DFT results

hexagonal Co3 Mn1 (P6₃/mmc, #194), -2% biaxial strain in the (0001) plane
functional: r²SCAN-L
magnetic moment per atom: 0.67 μB per atom
measured: unstrained Co0.75Mn0.25 (alloy, Fm-3m): saturation moment per atom 0.5 μB (magnetisation)

orthorhombic C1 N4 Si2 (Aea2, #41), -3% biaxial strain in the (010) plane
functional: hybrid DFT (HSE06)
lattice parameter a: 5.321 Å
b: 14.04 Å
length of lattice vector c: 4.712 Å
crystal density: 2.344 g/cm^3
⟨dNN⟩: 1.483 Å
distance from silicon to the closest atom in its first coordination shell: 1.689 Å
measured: C1 N4 Si2 (Aea2): a = 5.44, b = 13.58, c = 4.81 Å (powder, diffraction, on the paper's own axes)

monoclinic O3 S1 Sn1 (P2₁/m, #11)
functional: DFT-LDA
remark: doubtful: the cell is unstable against strain in DFT
K0: 75 GPa

tetragonal Al1 Ca1 In2 Mn1 (P4/mmm, #123), on the lattice of BaMnAlIn2
functional: DFT (PBEsol)
remark: doubtful
magnetic moment per atom: 0.00 μB per atom

monoclinic ordered Cs₂Cd₀.₅Zn₀.₅Ge (C2/m, #12), -3% biaxial strain in the (001) plane
functional: r²SCANh
theoretical minimum vertical band gap: 1.075 eV

triclinic C₆H₁₁NO₂ (P-1, #2)
functional: r²SCANh
theoretical electronic band gap: 6.27 eV

Y2SeO5 (Aem2)
functional: rVV10
volume per atom: 14.7 Å³ per atom

tetragonal Cr1 F6 Hf1 (I4/mmm, #139)
functional: hybrid DFT (HSE06)
magnetic moment per atom: 0.50 μB per atom

rhombohedral Co1 Pd3 Pt3 (R3m, #160), spins alternating (0001) planes
functional: DFT (r2SCAN)
magnetic moment per atom: 0.00 μB per atom

C10H10Br4N2Pt (C2/m)
functional: r²SCAN+D3(BJ)
formation energy: -0.23 eV/atom

trigonal F6 Ra1 Rb1 (P3, #143)
functional: HISS
theoretical electronic band gap: 0.00 eV

orthorhombic Ga2 Se1 Te2 (Imm2, #44), +0.75% uniaxial strain along [100]
functional: hybrid DFT (HSE06)
me*: 0.16 m₀